DFT results

AlFeCs2O4 in No. 216
functional: r2SCAN+U
volume: 18.2 Å³ per atom

Tl2Au2SnS4 in P2/c
functional: r2SCAN+rVV10
volume: 25.2 Å³ per atom

WTaTiO6 in No. 1
functional: r2SCAN+U
volume: 11.1 Å³ per atom

Li3MnFe2F12 in P21/c
functional: r2SCAN+U
volume: 10.9 Å³ per atom

CuF3 in No. 191
functional: DFT-r2SCAN
volume: 13.9 Å³ per atom

scheelite TcRbO4
functional: DFT-PBE
volume: 20.2 Å³ per atom
observed: volume = 18.70 Å³/atom (diffraction)

CuZr5Ge3 in No. 193
functional: DFT-r2SCAN
volume: 18.7 Å³ per atom

SbTeI in No. 12
functional: DFT-r2SCAN
volume: 37.8 Å³ per atom
observed: volume = 34.63 Å³/atom (diffraction)